Al3PAsSb [Imm2] by SevenNet-0 (machine-learned potential) → frequency of the lowest Γ-point optical mode (negative values denote imaginary frequencies) 76.49 cm-1
Pb3Sn5 [C222, no. 21] by DFT (LDA) (remark: doubtful: it includes the strain energy of another functional's geometry) → ΔH_f 0.1 eV/atom
CdSnF6 [R-3] by DFT-PBEsol → cell volume per atom 15 Å^3/atom; vs lab value: volume 15.06 Å³/atom (diffraction)
L21 Co2CrSi by DFT (LDA) → highest spin magnetic moment among all atomic sites 1.930 μB
Hf3Zr3Al6C10 [P-3m1], -3% uniaxial strain along [0001] by PBE+rVV10L → computed band-gap energy 0.0 eV
TaMo2CN2 [P-6m2, no. 187] by DFT-PBE → computed band-gap energy 0.0 eV
wurtzite aluminium nitride by DFT-PBEsol → low-frequency dielectric constant 9; vs lab value: static permittivity 8.5 (2H)
Mg2AsCl [R3m, no. 160], [0001] axis strained uniaxially by +2.25% by DFT-PBE → energy relative to the unstrained structure 0.769 meV per atom, uniaxial normal stress (compression negative) 0.406 GPa